Calculated properties

CaTi2O5 (Pmmn) was studied in TASK, where its computed VBM–CBM gap equals 4.0 eV.
Within HSE06, VF3 (R-3c) is found to have a computed VBM–CBM gap of 2.9 eV.
NaLaZr2O6 (Imm2) was studied in DD-r²SCANH with spin-orbit coupling, where its computed VBM–CBM gap equals 6.2 eV.
Within HSE06, monoclinic CdAg2SiS4 (No. 7) is found to have a computed VBM–CBM gap of 2.6 eV. Experimentally, CdAg2SiS4 (Pmn21) has a band gap of 2.56 eV (powder, diffuse reflectance).
Within r2SCAN, tetragonal scandium rhodium zinc boride (Sc2Rh5ZnB2) (No. 127) is found to have a computed VBM–CBM gap of 0.0 eV.
Within an optimally tuned hybrid, orthorhombic ordered Sc0.25Al0.75N (No. 38) is found to have a computed VBM–CBM gap of 4.6 eV.
Within HSE06, monoclinic Pb2VO8Se2Cl (No. 4) is found to have a computed VBM–CBM gap of 2.4 eV. As measured, Pb2VO8Se2Cl (monoclinic) has a band gap of 2.41 eV.
Within r2SCAN, tetragonal platinum cadmium silicide (Pt7CdSi2) (No. 139) is found to have a computed VBM–CBM gap of 0.0 eV.
tetragonal intermetallic Pd4Cu (No. 139) was studied in PBEsol, where its computed VBM–CBM gap equals 0.0 eV.
Within r²SCANh, monoclinic barium gold oxide (BaAuO2) (No. 12) is found to have a computed VBM–CBM gap of 2.5 eV.
TiV3N4 (Pm-3m) was studied in r2SCAN, where its computed VBM–CBM gap equals 0.0 eV.
Within rev-vdW-DF2, chalcopyrite ZnSnAs2 (I-42d) is found to have a computed VBM–CBM gap of 0.0 eV. As measured, ZnSnAs2 (I-42d) has a band gap of 0.7 eV (polycrystal, thermal gap from Arrhenius slope of high-temperature conductivity).
cubic ordered Cd0.75Zn0.25Se (No. 215) was studied in G0W0 with spin-orbit coupling, where its computed VBM–CBM gap equals 1.7 eV.
orthorhombic yttrium beryllium oxide (Y2BeO4) (No. 62) was studied in an optimally tuned hybrid with spin-orbit coupling, where its computed VBM–CBM gap equals 6.8 eV.
monoclinic barium vanadium oxide (Ba3V4O13) (No. 15) was studied in HSE06, where its computed VBM–CBM gap equals 4.7 eV.
Within HSE06, tetragonal Ga2GeO5 (No. 141) is found to have a computed VBM–CBM gap of 4.3 eV.
Within HSE06, tetragonal BiSrS2F (No. 129) is found to have a computed VBM–CBM gap of 1.2 eV. In experiments on BiSrS2F (P4/nmm), the optical gap is 1.07 eV (at an unstated temperature, by optical absorption, on a powder).
Within HSE06, monoclinic calcium yttrium telluride (CaY2Te4) (No. 12) is found to have a computed VBM–CBM gap of 1.6 eV.
Within HSE06, orthorhombic Ga2ZnGeN4 (No. 31) is found to have a computed VBM–CBM gap of 3.2 eV. When Ga2ZnGeN4 (alloy, P63mc) is measured, the band gap is 3.02 eV.
aragonite calcium carbonate (No. 62) was studied in HSE06, where its computed VBM–CBM gap equals 6.3 eV.
triclinic calcium cobalt oxide (Ca2Co3O8) (No. 2) was studied in r²SCAN+U, where its computed VBM–CBM gap equals 1.5 eV.
Within HSEsol, orthorhombic SnCdCu2Te2Se2 (No. 42) is found to have a computed VBM–CBM gap of 0.5 eV.
monoclinic indium aluminum phosphide (InAl2P3) (No. 9) was studied in DD-RSH-CAM with spin-orbit coupling, where its computed VBM–CBM gap equals 2.4 eV.
Within HSE06, chalcopyrite CdGeP2 (I-42d) is found to have a computed VBM–CBM gap of 1.7 eV. As measured, CdGeP2 (I-42d) has a band gap of 1.8 eV (0 K).
Within GW (G0W0@r²SCAN), rhombohedral InSbTe3 (No. 160) (start: r²SCAN) is found to have a computed VBM–CBM gap of 0.3 eV.
InAsSe3 (Cmc21) was studied in HSE06+D3, where its computed VBM–CBM gap equals 1.1 eV.
Within r²SCAN+rVV10, tetragonal magnesium indium tin arsenide (MgIn2SnAs4) (No. 121) is found to have a computed VBM–CBM gap of 0.6 eV.
melilite-type distrontium zinc disilicate was studied in HSE06, where its computed VBM–CBM gap equals 5.8 eV.
orthorhombic GaZnON (No. 29) was studied in HSE06, where its computed VBM–CBM gap equals 2.6 eV.
Within r²SCAN+rVV10, half-Heusler BiNiY is found to have a computed VBM–CBM gap of 0.3 eV.
Within r2SCAN, Hf2S3 (C2/m) is found to have a computed VBM–CBM gap of 0.0 eV.
Within r2SCAN, cubic intermetallic LiHoRh2 (No. 225) (remark: 4f levels left out) is found to have a computed VBM–CBM gap of 0.0 eV.